DFT results

| crystal | space group | case | theory | result | measured |
|---|---|---|---|---|---|
| tetragonal intermetallic Cs2SrCdBi2 | P-4m2 | - | HSE12 | calculated smallest valence-to-conduction band gap at the same k-point 0.894 eV; orientationally averaged effective hole mass (harmonic average) 0.523 m_0; G_VRH 8.75 GPa; Hill Young's modulus E_H 22.20 GPa; C11 32.93 GPa; C12 10.08 GPa | - |
| trirutile MgTa2O6 | - | +0.8% uniaxial strain along [110] | DD-RSH-CAM | calculated smallest valence-to-conduction band gap at the same k-point 5.525 eV | unstrained MgTa2O6 (P42/mnm): band gap 4.28 eV (absorption edge in optical transmission) |
| rhombohedral ScAlSb2S6 | R3m | - | DD-r2SCANH | calculated smallest valence-to-conduction band gap at the same k-point 1.713 eV | - |
| tetragonal In2BP3 | I-4m2 | - | M11 | calculated smallest valence-to-conduction band gap at the same k-point 5.447 eV | - |
| hexagonal scandium indium sulfide (ScInS2) | P63/mmc | - | DFT (LDA) | calculated smallest valence-to-conduction band gap at the same k-point 1.319 eV | - |
| rhombohedral MgZn4S3Te2 | R3m | - | HSEsol | calculated smallest valence-to-conduction band gap at the same k-point 1.181 eV; orientationally averaged effective hole mass (harmonic average) 0.398 m_0 | - |
| Mg4Zn3O7 | I4/mmm | - | DFT-HSE06 | calculated smallest valence-to-conduction band gap at the same k-point 4.550 eV | - |
| Li2CuSb | F-43m | on the lattice of Li2PtSb | DFT (LDA) | calculated smallest valence-to-conduction band gap at the same k-point 1.024 eV | - |
| monoclinic rubidium sodium magnesium oxide (RbNaMgO2) | C2/c | -1.5% biaxial strain in the (001) plane | B3LYP | calculated smallest valence-to-conduction band gap at the same k-point 4.612 eV; energy relative to the unstrained structure 2.399 meV per atom; average in-plane stress (tensile positive) -1.496 GPa | - |
| Al5P3Se3 | Pmm2 | - | DFT-HSE06 | calculated smallest valence-to-conduction band gap at the same k-point 1.825 eV | - |
| orthorhombic tantalum oxide (Ta2O5) | Cmmm | at 4.5 GPa | DFT-PBEsol | calculated smallest valence-to-conduction band gap at the same k-point 2.738 eV | Ta2O5 (Amm2) at ambient pressure: band gap 4.0 eV (powder, diffuse reflectance) |
| defect chalcopyrite CdIn2Te4 | - | at 2 GPa | DD-r2SCANH | calculated smallest valence-to-conduction band gap at the same k-point 1.895 eV | CdIn2Te4 (I-4) at ambient pressure: smallest direct gap 1.25 eV (293 K, unpolarized, optical absorption) |